First-principles data

With DFT-PBEsol, we obtain for La2O3 (space group P6/mmm) (+2% biaxial strain in the (0001) plane, other dimensions held) (remark: without LO-TO splitting) a highest zone-center phonon of 545 cm⁻¹. Experimentally, unstrained La2O3 (P-3m1) has a highest zone-centre phonon of 408 cm⁻¹ (single crystal, Raman spectroscopy).
Calculations on AlN$_{5}$Nb$_{4}$ (space group C2/m) (-2% biaxial strain in the (100) plane) with DFT (r2SCAN) yield a lattice constant a of 10.53 Å, a lattice constant b of 2.999 Å, a lattice constant c of 7.339 Å, a density of 7.646 g/cm³, a mean distance to the nearest neighbour of 2.083 Å and a shortest distance from Al to its first shell of neighbours of 1.958 Å.
With DFT (r2SCAN), we obtain for ClO$_{8}$Pb$_{2}$Se$_{2}$V (space group P2$_{1}$) (at 2 GPa) (remark: doubtful) an electron effective mass of 1.88 electron masses.
With RPBE, we obtain for CaMg$_{2}$Sb$_{2}$ (space group P$\bar{3}$m1) an electron effective mass of 0.29 electron masses.